tetragonal CrNbN₂ (P4/mmm) was studied in DFT-r2SCAN, where its mean atomic volume equals 10 Å³/atom.

Within PBE+U, tetragonal Sr₂FeSb₂O₆ (I4/mmm) is found to have a mean atomic volume of 15 Å³/atom.

cubic AlCNi₃ (Pm-3m) (+1.5% uniaxial strain along [110]) was studied in PET-OMAD-S (machine-learned potential), where its mean atomic volume equals 10 Å³/atom.

monoclinic ordered Ge₀.₁₂₅Si₀.₈₇₅ (Pm) (+2.4% uniaxial strain along [001]) was studied in Tersoff (force field), where its mean atomic volume equals 21 Å³/atom.

Within PET-MAD-S 1.6 (machine-learned potential), Ge4TeSe3 (R3m) (+2.4% uniaxial strain along [0001]) (remark: doubtful: it relaxed to a cell whose proportions differ from the given one's by over 8%) is found to have a mean atomic volume of 26 Å³/atom.

Within DFT-PBEsol, Nb₂CGa MAX phase (P6₃/mmc) is found to have a mean atomic volume of 14 Å³/atom.

monoclinic Cd₃HgZn₂S₆ (Cm) was studied in DFT-r2SCAN, where its mean atomic volume equals 23 Å³/atom.

tetragonal ordered Zr₀.₂Ti₀.₈N (I4/m) was studied in MACE-MPA-0 (machine-learned potential), where its mean atomic volume equals 10 Å³/atom.

trigonal ordered MoS₀.₂₅Se₁.₇₅ (P3m1) (+1% biaxial strain in the (0001) plane) was studied in PET-OMat-S+D3(BJ) (machine-learned potential), where its mean atomic volume equals 20 Å³/atom.

hexagonal ZrCo₆Si₆ (P6/mmm) was studied in BLYP, where its mean atomic volume equals 13 Å³/atom.

Within DFT-PBEsol, orthorhombic SnSi₂O₆ (C222) (+3% biaxial strain in the (001) plane) is found to have a mean atomic volume of 17 Å³/atom.

monoclinic ZrNb₂MoN₄ (P2/m) was studied in DFT-PBEsol, where its mean atomic volume equals 11 Å³/atom.

Within PET-OMAD-S+D3(BJ) (machine-learned potential), trigonal Ga₄TeSeS₂ (P3m1) (-1% uniaxial strain along [1-100]) is found to have a mean atomic volume of 22 Å³/atom.

AlB3N3P (P3m1) was studied in GFN1-xTB (tight binding) (remark: doubtful: it relaxed to a cell whose proportions differ from the given one's by over 8%), where its mean atomic volume equals 11 Å³/atom.

tetragonal TaVO₄ (P-42₁m) was studied in MACE-MPA-0 (machine-learned potential), where its mean atomic volume equals 12 Å³/atom.

Within GFN1-xTB (tight binding), monoclinic Sn₄PbGe₃ (Pm) is found to have a mean atomic volume of 30 Å³/atom.

orthorhombic BeZnSeTe (Pmm2) was studied in PBE+D3(BJ), where its mean atomic volume equals 22 Å³/atom.

ZrNb4C2N3 (R3m) (+0.8% biaxial strain in the (0001) plane) was studied in PET-MAD-S 1.6 (machine-learned potential), where its mean atomic volume equals 11 Å³/atom.

Within DFT-r2SCAN, monoclinic InScAl₂O₆ (P2₁/c) is found to have a mean atomic volume of 11 Å³/atom.

B13C2 (R-3m) (at 8 GPa) was studied in DFT-r2SCAN, where its mean atomic volume equals 7 Å³/atom.

Within EAM (force field), B2 MgAg (-1.5% biaxial strain in the (001) plane) is found to have a mean atomic volume of 20 Å³/atom. Experiment gives unstrained MgAg (Pm-3m) a volume of 18.00 Å³/atom (diffraction).

orthorhombic ordered Si₀.₅Ge₀.₅ (Fmmm) was studied in PET-MAD-S 1.6 (machine-learned potential), where its mean atomic volume equals 23 Å³/atom.

Within DFT-PBEsol, InGaN2 (P3m1) (-3% biaxial strain in the (11-20) plane) is found to have a mean atomic volume of 13 Å³/atom.

Within rev-vdW-DF2, CaTiO3 (Amm2) is found to have a mean atomic volume of 12 Å³/atom. In the lab, CaTiO3 (Pnma) shows a volume of 11.18 Å³/atom (diffraction).